Computed values

Ge9Si [I-4m2], +2.4% (001) biaxial strain by GFN1-xTB (tight binding) => mean atomic volume 24.7 Å³/atom
Ni3Co2Si10 [R-3m], -1.6% (0001) biaxial strain by DFT-PBEsol => mean atomic volume 12.5 Å³/atom
face-centered cubic iridium by PW91 => mean atomic volume 14.5 Å³/atom [measured: volume = 14.15 Å³/atom (diffraction)]
Al2NP [P-6m2] by DFT (LDA) => mean atomic volume 19.1 Å³/atom